Computed values

PBEsol predicts that MgHgZn3S5 (space group R3m, rhombohedral) has a formation energy of -0.78 eV atom⁻¹.

PW91 predicts that InGa3O6 (space group Cm, monoclinic) (remark: doubtful) has a hole effective mass mh* harmonically averaged over directions of 3.735 m_0.

PET-OMat-S (machine-learned potential) gives a 2D sheet of InSbSeTe2 a min. optical phonon freq. at Γ (imag. as negative) of 17.80 1/cm.

PBEsol predicts that Mg4Se3Te (space group Cm, monoclinic) (+1.5% isotropic strain within the (001) plane) has a longest Mg–neighbour distance in the first coordination sphere of 2.767 Å and an out-of-plane strain ε⊥ for the (001) orientation of -1.736 %.

RPBE gives La2FeAlO6 (space group P4/mmm, tetragonal) (remark: doubtful: it includes the strain energy of another functional's geometry) a formation energy of -2.52 eV atom⁻¹.

PBE gives In4Al4As7Sb (space group Pm, monoclinic) (+1% isotropic strain within the (001) plane) a longest In–neighbour distance in the first coordination sphere of 2.823 Å and an out-of-plane strain ε⊥ for the (001) orientation of -1.034 %.

HSE06@PBE predicts that NaLi2F3 (space group P2/m) (+1% biaxial strain in the (010) plane, other dimensions held) has a calculated energy band gap of 9.68 eV.

PET-OMat-S (machine-learned potential) gives cotunnite-type CaF2 (under 2.5 GPa pressure) a ΔH relative to the CaF₂-type structure of 34.97 meV atom⁻¹.

PBE predicts that Ti4ZnSiC2 (space group P-6m2, hexagonal) has a unit-cell parameter a of 3.057 Å, a c of 13.28 Å, a density of 4.774 g cm⁻³ and a mean nearest-neighbour (NN) spacing of 2.279 Å.

PBEsol gives SnGe (space group F-43m, cubic) (under 3 GPa pressure) (remark: without LO-TO splitting) a highest optical phonon frequency at Γ of 243 1/cm.

SevenNet-0 (machine-learned potential) gives a 2D sheet of PbGeCTe (in-plane εxx = εyy = -1%) a strain energy per atom of 2.534 meV atom⁻¹ and a mean in-plane stress (σxx + σyy)/2 (negative in compression) of -1.674 N/m.

PBEsol gives Ta4W4SiCN4 (space group C222, orthorhombic) (constrained to the Ta4Nb4SiCN4 lattice) a density of electronic states g(E) within roughly 0.4 eV on either side of the Fermi level of 0.487 states/eV per atom.

PBEsol gives VS2 (space group Imma, orthorhombic) a volume per atom of 28.3 Å^3/atom.

PBE predicts that ScTaO4 (space group P-4m2, tetragonal) (constrained to the LuTaO4 lattice) has a mean nearest-neighbour (NN) spacing of 2.035 Å and an average of the 4 shortest interatomic distances from the Sc site of 2.078 Å.

PBEsol+D3(BJ) gives Li2CdSiSe4 (space group I-4, tetragonal) a calculated energy band gap of 2.52 eV.

HSE06 gives ZrPtS4 (space group P2/m) (-0.8% biaxial strain in the (100) plane) a calculated energy band gap of 1.28 eV.

LDA gives TiNbAlC (space group P-3m1, trigonal) (uniaxial strain ∥ [1-100]: +2.4%) a calculated energy band gap of 0.00 eV.

r2SCAN predicts that LaNiBN (space group P4/nmm, tetragonal) has a density of electronic states g(E) within roughly 0.2 eV on either side of the Fermi level of 0.432 states/eV per atom.

PBE gives HfNbN2 (space group P-6m2, hexagonal) (constrained to the HfMoN2 lattice) a mean nearest-neighbour (NN) spacing of 2.213 Å and an average of the 6 shortest interatomic distances from the Nb site of 2.200 Å.

r2SCAN predicts that TaAl (space group Cmmm, orthorhombic) has a formation energy of -0.25 eV atom⁻¹. In experiments on TaAl (phase not stated), the formation enthalpy is -19.2 kcal/mol (298 K).

r2SCAN gives LiRu3Si2 (space group P6/mmm, hexagonal) (remark: doubtful: it includes the strain energy of another functional's geometry) a formation energy of -0.09 eV atom⁻¹.

PBE predicts that Cs2HfCl3I3 (space group R3m, rhombohedral) has a calculated Eg (direct) of 2.546 eV.

SevenNet-l3i5 (machine-learned potential) predicts that Ga3AlO6 (space group R32, rhombohedral) has a volume per atom of 9.7 Å^3/atom.

rev-vdW-DF2 predicts that ScGe2SbTe5 (space group P3m1) (-1.6% uniaxial strain along [1-100]) has a calculated energy band gap of 0.37 eV.

MACE-MPA-0+D3(BJ) (machine-learned potential) gives Ba2CaTi3O9 (space group P-3m1, trigonal) a Voigt–Reuss–Hill shear modulus of 106.9 GPa, an E_VRH of 268.4 GPa, a C11 of 337.5 GPa, a C12 of 111.5 GPa, a C13 of 103.7 GPa and a C33 of 335.4 GPa.

RPBE predicts that Sr2FeBiO6 (space group Fm-3m) (remark: not the ground state) has a calculated energy band gap of 0.00 eV.

PET-OMat-S (machine-learned potential) predicts that CaY2SnS6 (space group P-6m2, hexagonal) has a volume per atom of 26.0 Å^3/atom.

MACE-MPA-0 (machine-learned potential) gives SnSiO4 (space group C222_1, orthorhombic) (-2% isotropic strain within the (001) plane) a volume per atom of 17.4 Å^3/atom.

r2SCAN gives Zn3As2 (space group Pn-3m, cubic) a volume per atom of 20.1 Å^3/atom. Measurements on it find a volume of 19.61 Å³/atom (diffraction).

GW (G0W0 from PBEsol) gives cubic BaTiO3 (space group Pm-3m, cubic) a calculated energy band gap of 3.21 eV. When BaTiO3 (Pm-3m) is measured, the band gap is 3.41 eV (thermal gap from high-temperature equilibrium conductivity (above 600 C), conductivity minimum vs PO2).

MACE-MPA-0 (machine-learned potential) predicts that TaNbN2 (space group C2, monoclinic) has a formation energy of -1.09 eV atom⁻¹.

r2SCAN predicts that Ni (space group Fm-3m, cubic) has a density of electronic states g(E) within roughly 0.2 eV on either side of the Fermi level of 1.263 states/eV per atom, a mean Fermi speed of 3.458 10⁵ m/s, a spin polarisation of the electronic states near the Fermi level of -77.82 % and a largest on-site spin moment of 0.766 Bohr magnetons. In experiments on it, the ordered moment is 0.6 μB (fcc, for Ni, 0 K, neutron diffraction).